First-principles data

DFT-PBEsol gives Vac(Ge)^{×} (next to 4 Si) in SnSi2Ge3 (P3m1) (24-atom simulation cell) an average displacement of first-nearest-neighbor atoms away from the defect site of -0.589 Å and a largest displacement of a host atom of 1.885 Å.

DFT-r2SCAN predicts that tantalum zirconium niobium nitride (Ta3ZrNb2N3) (Cm) has a formation enthalpy of -1.13 eV/atom.

PET-OMat-S (machine-learned potential) gives the Fe-Pt-Ni compound FePt2Ni (Pmmm) an average volume per atom of 13.2 A^3/atom.

DFT-PBE predicts that Vac(N)^{×} in ZrN (zirconium(III) nitride) (P63/mmc) (zirconium-rich, 36 atoms/cell) has a defect formation energy of -0.22 eV.

DFT-r2SCAN gives a 2D form of BN (boron nitride) (P-6m2) (layer count 3) an ionization potential (IP) of 6.00 eV.

optB88-vdW predicts that palladium nickel tin germanide (Pd4Ni2SnGe2) (Pm) has an average DOS within approximately ±0.4 eV of the Fermi level of 0.329 states/eV per atom.

DFT-PBEsol predicts that the Ni-Pt-Pd-Au compound NiPtPdAu (Cm) has a computed band-gap energy of 0.00 eV.

Experiment gives H2NiO2 (P-3m1) an ordered moment of 2 μB (beta, brucite type, powder, for Ni, neutron diffraction). DFT (LDA) predicts that β-H2NiO2 has a highest spin magnetic moment among all atomic sites of 1.556 Bohr magnetons.